{"compound": "AuBiF4", "space_group": "I41/amd", "method": "vdW-DF", "volume [Å³ per atom]": 17.0}
{"compound": "PbSi7", "space_group": "Cmm2", "method": "PBEsol", "volume [Å³ per atom]": 23.3}
{"compound": "La2Ni3Ge", "space_group": "P-6m2", "system": "+1% biaxial strain in the (0001) plane", "method": "HISS+SOC", "volume [Å³ per atom]": 20.3}
{"compound": "zinc-blende SiGe", "method": "r2SCAN", "volume [Å³ per atom]": 21.3}
{"compound": "In3AlP3As", "space_group": "Amm2", "method": "r2SCAN", "volume [Å³ per atom]": 25.0}
{"compound": "NaBeAs", "space_group": "P4/nmm", "method": "PBEsol", "volume [Å³ per atom]": 17.1, "expt.": "NaBeAs (P63/mmc): volume = 18.85 Å³/atom (diffraction)"}
{"compound": "CaMn3O6", "space_group": "R3", "method": "HSE06", "volume [Å³ per atom]": 10.8, "expt.": "CaMn3O6 (P21/c): volume = 10.85 Å³/atom (diffraction)"}
{"compound": "ZrTiNbGa", "space_group": "Cmm2", "method": "PET-OMAD-S (machine-learned potential)", "volume [Å³ per atom]": 17.5}
{"compound": "cubic ReO3", "space_group": "Pm-3m", "method": "PET-OMat-S (machine-learned potential)", "volume [Å³ per atom]": 13.6, "expt.": "volume = 13.02 Å³/atom (diffraction)"}
{"compound": "Zr3W", "space_group": "Pm-3n", "method": "r²SCAN+SOC", "volume [Å³ per atom]": 20.7}
{"compound": "Sr4Br7Cl", "space_group": "Pm", "method": "TM", "volume [Å³ per atom]": 33.6}
{"compound": "CuZnAs", "space_group": "P63mc", "system": "+2.4% biaxial strain in the (11-20) plane", "method": "HSE06", "volume [Å³ per atom]": 18.7}
{"compound": "PtNiGa", "space_group": "P63/mmc", "method": "MACE-MPA-0 (machine-learned potential)", "volume [Å³ per atom]": 13.6}
{"compound": "HfTaN", "space_group": "Pmn21", "method": "r²SCAN+SOC", "volume [Å³ per atom]": 14.1}
{"compound": "RbCsIn2Se4", "space_group": "P-6m2", "method": "TM", "volume [Å³ per atom]": 29.1}
{"compound": "Pb2Sn2SeS2Te", "space_group": "Pmmm", "method": "LDA", "volume [Å³ per atom]": 26.4}